DFT results

PET-OMAD-S (machine-learned potential) gives Ta2Nb4AsP5 (space group Imm2) a formation energy of -1.01 eV/atom.
r2SCAN+rVV10 predicts that Na2TeCl3Br3 (space group R3m) (remark: doubtful: it includes the strain energy of another functional's geometry) has a formation energy of -1.19 eV/atom.
DFT (PBE) predicts that Li2GeWSe6 (space group R3) (remark: doubtful: it includes the strain energy of another functional's geometry) has a formation energy of -0.43 eV/atom.
r2SCAN meta-GGA gives FeGa4 (space group Im-3m) (remark: doubtful: it includes the strain energy of another functional's geometry) a formation energy of -0.02 eV/atom.
LAK predicts that AuNiSn2 (space group R3) (remark: doubtful: it includes the strain energy of another functional's geometry) has a formation energy of 0.00 eV/atom.
AM05 gives Li2Br3 (space group R-3c) (remark: doubtful: it includes the strain energy of another functional's geometry) a formation energy of -1.08 eV/atom.
DFT (PBE) predicts that MnTiAsSb (space group P3m1) has a formation energy of -0.39 eV/atom.
DFT (PBEsol) gives spinel MnNi2O4 (remark: not the ground state) a formation energy of -1.04 eV/atom.
DFT (PBEsol) gives platinum silicide (space group P6_3mc) (remark: doubtful: it includes the strain energy of another functional's geometry) a formation energy of -0.27 eV/atom. Measurements on PtSi (Pnma) find a formation enthalpy of -120 kJ/mol (298.15 K).
DFT (PBE) gives Sc2BN3 (space group P-3m1) a formation energy of -0.74 eV/atom.
SevenNet-0 (machine-learned potential) predicts that ordered Mg2Ge0.5Si0.5O4 (space group P3m1) has a formation energy of -2.55 eV/atom.
DFT (PBE) predicts that ordered Na0.5Li0.5NbO2 (space group P-3m1) has a formation energy of -2.34 eV/atom.
PBE+D3(BJ) predicts that ordered NbWS2.5Se1.5 (space group P3m1) has a formation energy of -0.90 eV/atom.
PBE+U predicts that LiV3Mn2O8 (space group C2/m) has a formation energy of -2.39 eV/atom.
DFT-LDA gives WHfS2Te2 (space group P-6m2) (remark: doubtful: it includes the strain energy of another functional's geometry) a formation energy of -0.68 eV/atom.
DFT (PBE) predicts that W2MoO9 (space group P4/mmm) has a formation energy of -2.03 eV/atom.
DFT (PBEsol) gives Pb4SnSe5 (space group I4/mmm) a formation energy of -0.52 eV/atom.
PBE+U predicts that RbMnPbF7 (space group Cmcm) has a formation energy of -2.70 eV/atom.
PET-OMat-S (machine-learned potential) predicts that ordered YSc0.5In0.5N2 (space group R3m) has a formation energy of -1.29 eV/atom.
SevenNet-l3i5+D3(BJ) (machine-learned potential) gives rutile hafnium oxide a formation energy of -3.59 eV/atom. Experimentally, HfO2 (phase not stated) has a formation enthalpy of -271.5 kcal/mol, or -3.924 eV/atom (298 K).
DFT (PBEsol) predicts that PbSi (space group I-4m2) (remark: doubtful: it includes the strain energy of another functional's geometry) has a formation energy of 0.51 eV/atom.
MACE-MPA-0+D3(BJ) (machine-learned potential) gives MgSc2SiO6 (space group P-6m2) a formation energy of -3.14 eV/atom.
DFT (PBEsol) predicts that Sn2PbSi (space group P-4m2) has a formation energy of 0.21 eV/atom.
LAK predicts that Hf2TiSiO8 (space group I-4m2) (remark: doubtful: it includes the strain energy of another functional's geometry) has a formation energy of -3.53 eV/atom.